r2SCAN predicts that Rb3K(BF4)4 in P21/m has an atomic volume of 14.7 Å³ per atom.

r2SCAN gives triclinic Ti3Ag2Ge3 in P1, #1 an atomic volume of 16.8 Å³ per atom.

r2SCAN predicts that Mn2Ni3Si3 in Cmcm has an atomic volume of 11.6 Å³ per atom.

r²SCAN+U predicts that trigonal LiBa4MnWTeO12 in P-3m1, #164 has an atomic volume of 14.1 Å³ per atom.

r²SCAN+rVV10 gives tetragonal Hf4S5 in I4/m, #87 an atomic volume of 18.0 Å³ per atom.

r2SCAN predicts that orthorhombic Y3AlN4 in Pca2_1, #29 has an atomic volume of 13.7 Å³ per atom.

r²SCAN+rVV10 gives Co2GeTe5 in Pnma an atomic volume of 24.6 Å³ per atom.

In experiments on PbTiO3 (P4mm), the volume is 12.63 Å³/atom (diffraction). r2SCAN gives cubic PbTiO3 in Pm-3m an atomic volume of 12.2 Å³ per atom.

r2SCAN predicts that triclinic (NO2)2Zr4(NO3)(PO4)2F11 in P1, #1 has an atomic volume of 19.5 Å³ per atom.

r2SCAN predicts that monoclinic Sc3WN5 in P2_1/m, #11 has an atomic volume of 12.4 Å³ per atom.

r2SCAN gives orthorhombic Co3Au in Pbcm, #57 an atomic volume of 12.4 Å³ per atom.

r²SCAN+U gives Mo3O5 in P-1 an atomic volume of 11.9 Å³ per atom.